First-principles data

PBEsol predicts that alpha-Sn₂P₂O₇ has a volume per atom of 15 Å³ per atom. When Sn2P2O7 (P-1) is measured, the volume is 15.19 Å³/atom (293 K, diffraction).

PBE predicts that B4 ZnO has a volume per atom of 12 Å³ per atom. Experiment gives it a volume of 11.90 Å³/atom (293 K, diffraction).

r2SCAN gives Al₄ZrC₄ [P-3m1] a volume per atom of 12 Å³ per atom.

PET-OMAD-S+D3(BJ) (machine-learned potential) gives GaAlInP₃ [P3m1] (ordered, space group P3m1, 50% unlike pairs) a volume per atom of 21 Å³ per atom.

PET-OMat-S (machine-learned potential) gives TiTaAl₂ [P2/m] a volume per atom of 17 Å³ per atom.

SevenNet-l3i5 (machine-learned potential) gives Hf₂SnSiO₈ [I-4m2] ((100) biaxial strain, ε = +2%) a volume per atom of 13 Å³ per atom.

CHGNet 0.3.0 (machine-learned potential) gives GaAlAs2 [Cm] (-1.5% uniaxial strain along [100]) a volume per atom of 24 Å³ per atom.

PBEsol gives FeCo3PtNi3 [P-4m2] (+1.6% uniaxial strain along [001]) a volume per atom of 11 Å³ per atom.

PBE predicts that In3GaSb2P2 [Cmm2] has a volume per atom of 30 Å³ per atom.

PBE+D3(BJ) gives Ta₂NbTe₆ [Cm] ((100) biaxial strain, ε = +0.75%) a volume per atom of 25 Å³ per atom.

revPBE+D3 gives wurtzite GaN [P63mc] a volume per atom of 12 Å³ per atom. In experiments on GaN (P63mc), the volume is 11.52 Å³/atom (diffraction).

LDA predicts that WS₂ [P6₃/mmc] (ε_[11-20] = +1%, uniaxial) has a volume per atom of 17 Å³ per atom. Experiment gives unstrained WS2 (P63/mmc) a volume of 17.68 Å³/atom (diffraction).